Simulation summary

HSEsol run on Bi12GeO20 (I23) finished: elastic stiffness constant C33 = 137 GPa, elastic stiffness constant C44 = 26.9 GPa, elastic stiffness constant C66 = 26.9 GPa [measured: C44 = 25.5 GPa (single crystal, 300 K)]
revTPSS run on hexagonal tantalum diboride finished: elastic stiffness constant C33 = 479 GPa, elastic stiffness constant C44 = 236 GPa, elastic stiffness constant C66 = 243 GPa
revPBE+D3 run on α-niobium dioxide finished: elastic stiffness constant C33 = 367 GPa, elastic stiffness constant C44 = 83.3 GPa, elastic stiffness constant C66 = 43.1 GPa [measured: C33 = 388 GPa (295 K, ultrasonic velocities), C44 = 94 GPa (low-temperature phase (distorted rutile), at low temperature), C66 = 57 GPa (295 K, ultrasonic velocities)]
r²SCAN+D4 run on orthorhombic Cs₂HgCl₄ (cesium tetrachloromercurate) (Pnma) finished: elastic stiffness constant C33 = 12.3 GPa, elastic stiffness constant C44 = 1.8 GPa, elastic stiffness constant C66 = 1.9 GPa
HSE06+D3 run on quartz-type gallium arsenate finished: elastic stiffness constant C33 = 101 GPa, elastic stiffness constant C44 = 29.9 GPa, elastic stiffness constant C66 = 17.3 GPa [measured: C33 = 103.5 GPa (single crystal, Brillouin spectroscopy), C44 = 30.7 GPa (single crystal, Brillouin spectroscopy), C66 = 19.2 GPa (experiment quoted from Cambon et al.)]
PBEsol run on nickel orthosilicate spinel finished: elastic stiffness constant C33 = 356 GPa, elastic stiffness constant C44 = 85.0 GPa, elastic stiffness constant C66 = 85.0 GPa [measured: C44 = 106 GPa (single crystal, 293 K, Brillouin spectroscopy)]
r²SCAN+U run on brownmillerite-type dicalcium ferrite finished: elastic stiffness constant C33 = 227 GPa, elastic stiffness constant C44 = 68.6 GPa, elastic stiffness constant C66 = 65.5 GPa
r²SCAN+D4 run on uraninite (uranium dioxide) finished: elastic stiffness constant C33 = 375 GPa, elastic stiffness constant C44 = 68.2 GPa, elastic stiffness constant C66 = 68.2 GPa [measured: C44 = 64.1 GPa (cubic, single crystal, 298 K)]